Computed values

Compound, Symmetry, observed, Functional, a-axis lattice constant [Å], Unit-cell parameter b [Å], c lattice constant [Å]
ZrPtSi, Pnma, "a = 6.597, b = 3.902, c = 7.54 Å (powder XRD, on the paper's own axes)", r²SCAN, 6.629, 3.914, 7.566